| crystal | space group | system | functional | remark | result | lab value |
|---|---|---|---|---|---|---|
| Ga2SiTe | P3m1 | +2% biaxial strain in the (0001) plane, other dimensions held | PBE+D3(BJ) | - | energy relative to the unstrained cell 8.566 meV/atom; mean in-plane stress, positive in tension 2.594 GPa | - |
| tetragonal ordered Sc<sub>0.6</sub>In<sub>0.4</sub>N | I4/mmm | under biaxial strain of +1.5% in the (001) plane | hybrid DFT (HSE06) | doubtful: the k-points may have missed a band edge, or a crossing of bands | calculated band gap 1.46 eV | - |
| BaInF3 | Pm-3m | in the unit cell of LiBaF3 | DFT-PBE | - | density of states within about 0.2 eV of the Fermi level 0.682 states/eV per atom | - |
| rhombohedral Sc<sub>2</sub>BiAlO<sub>6</sub> (scandium bismuth aluminum oxide) | R3 | - | MACE-MPA-0+D3(BJ) (machine-learned potential) | - | lowest optical phonon at the zone centre (negative if imaginary) 110.6 cm⁻¹ | - |
| Pd2PSb2Br | P21 | - | PET-OMat-S (machine-learned potential) | - | volume 21.7 Å³/atom | - |
| BaSrIrO4 | I4mm | +2.4% biaxial strain in the (001) plane | DFT (r2SCAN) | - | volume 15.2 Å³/atom | - |
| CaY2CrO6 | R-3 | at 12 GPa | DFT-PBEsol | - | net magnetic moment 0.20 μB/atom | - |
| tetragonal Ba<sub>2</sub>Zr<sub>6</sub>BCl<sub>17</sub> | I4/m | P = 1.5 GPa | RPBE | - | calculated band gap 1.12 eV | - |
| orthorhombic VOTe | Pmn2<sub>1</sub> | - | DFT-PBEsol | - | density of states within about 0.2 eV of the Fermi level 0.440 states/eV per atom; spin polarisation near the Fermi level 71.06 %; largest spin moment on one atom 1.517 μB | - |
| rhombohedral ordered Sc<sub>0.5</sub>Al<sub>0.5</sub>N | R-3m | - | DFT-PBE | - | density 4.149 g/cm³; mean distance to the nearest neighbour 2.128 Å; lattice constant a 3.057 Å; lattice constant c 14.82 Å; mean distance from the Al site to its 6 nearest neighbours 2.100 Å | - |
| rhombohedral HfZr<sub>2</sub>Nb<sub>2</sub>N<sub>5</sub> (hafnium zirconium niobium nitride) | R3m | under biaxial strain of +0.8% in the (0001) plane | revTPSS | - | density of states within about 0.2 eV of the Fermi level 0.355 states/eV per atom | - |
| monoclinic ordered Sc<sub>0.75</sub>In<sub>0.25</sub>N | C2/m | under biaxial strain of +1.5% in the (001) plane | PET-OMat-S (machine-learned potential) | - | volume 12.1 Å³/atom | - |
| tetragonal Ti-V-Mn-Fe compound TiVMnFe | P4mm | P = 10 GPa | DFT (LDA) | doubtful: the average over energy may be far from the value at the Fermi level itself, and can even change the other way | density of states within about 0.2 eV of the Fermi level 0.299 states/eV per atom | - |
| rhombohedral ordered Ge<sub>0.4</sub>Si<sub>0.6</sub> | R3m | - | MACE-MPA-0 (machine-learned potential) | - | volume 21.5 Å³/atom | - |
| w-boron nitride | - | - | DFT-PBEsol | - | calculated band gap 4.95 eV | BN (h-BN, P63/mmc): band gap = 5.97 eV (approximate) |
| 1T-hafnium diselenide | - | - | GW (G₀W₀@PBE) | - | calculated band gap 0.89 eV | band gap = 1.13 eV (CdI2 type, indirect, optical absorption) |
| tetragonal Mn-Ir-Ni compound Mn<sub>6</sub>IrNi | P4/mmm | - | DFT-PBEsol | - | volume 10.8 Å³/atom | - |
| B20 cobalt monosilicide | P2<sub>1</sub>3 | - | GFN1-xTB (tight binding) | without LO-TO splitting | highest zone-center phonon frequency 411 cm-1 | highest zone-centre phonon = 420 cm⁻¹ (single crystal, infrared reflectivity) |
| trigonal HfTiNbN<sub>3</sub> (hafnium titanium niobium nitride) | P3m1 | - | SevenNet-l3i5 (machine-learned potential) | - | volume 10.9 Å³/atom | - |
| rhombohedral ordered Cs<sub>0.5</sub>Na<sub>0.5</sub>F | R-3m | under biaxial strain of +1.5% in the (0001) plane | HSE06@PBE | - | calculated smallest direct gap 7.431 eV | - |
| VOCl | P2/c | - | rev-vdW-DF2 | - | volume 15.4 Å³/atom | VOCl (Pmmn): volume = 16.44 Å³/atom (diffraction) |
| Al5InN6 | P31m | -3% biaxial strain in the (0001) plane | PET-OMAD-S (machine-learned potential) | - | lowest optical phonon at the zone centre (negative if imaginary) 154.8 cm⁻¹ | - |
| tetragonal ordered Ba<sub>0.5</sub>Sr<sub>0.5</sub>ZrO<sub>3</sub> | P4/mmm | P = 2 GPa | rigid-ion Morse (force field) | - | volume 14.4 Å³/atom | - |
| CaCu5-type YNi<sub>5</sub> | - | under biaxial strain of +3% in the (0001) plane | DFT-PBEsol | - | density of states within about 0.2 eV of the Fermi level 1.143 states/eV per atom; spin polarisation near the Fermi level -18.97 %; largest spin moment on one atom 0.296 μB; energy relative to the unstrained cell 20.77 meV/atom; mean in-plane stress, positive in tension 8.018 GPa | - |
| orthorhombic Cr<sub>3</sub>CP | Cmcm | - | DFT-PBE | - | largest spin moment on one atom 1.110 μB | - |
| cubic Th-Pb compound ThPb<sub>3</sub> | Pm-3m | - | DFT (r2SCAN) | - | shear modulus (Hill average) 19.18 GPa; Young's modulus (Hill average) 52.32 GPa; elastic constant C11 78.23 GPa; elastic constant C12 56.75 GPa; elastic constant C44 28.27 GPa; Poisson's ratio (Hill average) 0.364 | - |
| rhombohedral LiSbTe<sub>2</sub> | R-3m | - | PET-OMat-S (machine-learned potential) | - | volume 28.8 Å³/atom | - |
| rhombohedral CoPdSi<sub>4</sub> (cobalt palladium silicide) | R-3m | -3% strain applied along the [0001] axis | rSCAN | doubtful: the average over energy may be far from the value at the Fermi level itself, and can even change the other way | density of states within about 0.4 eV of the Fermi level 0.203 states/eV per atom | - |
| cubic Ni-Mn-In compound Ni<sub>2</sub>MnIn | Pm-3m | - | DFT-PBEsol | - | net magnetic moment 1.03 μB/atom | Ni2MnIn (Fm-3m): saturation moment per atom = 1.1 μB (powder, ground-state spontaneous magnetisation) |
| rhombohedral LiNbCl<sub>6</sub> (lithium hexachloroniobate) | R-3 | - | DFT-PBE | - | elastic constant C13 8.93 GPa; elastic constant C33 34.22 GPa; elastic constant C44 9.88 GPa; Poisson's ratio (Hill average) 0.224; longitudinal speed of sound in a polycrystal 3.183 km/s; transverse speed of sound in a polycrystal 1.897 km/s | - |
| tetragonal Nb-Ni-Ga compound NbNi<sub>9</sub>Ga<sub>2</sub> | P4/mmm | - | DFT-PBEsol | - | lattice constant a 3.576 Å; lattice constant c 10.57 Å; density 9.346 g/cm³; mean distance to the nearest neighbour 2.494 Å; shortest distance from Nb to its first shell of neighbours 2.529 Å; longest distance from Nb to its first shell of neighbours 2.538 Å | - |
| NiWO4 | P2/c | spins alternating (100) planes | DFT-PBE | - | net magnetic moment 0.00 μB/atom | - |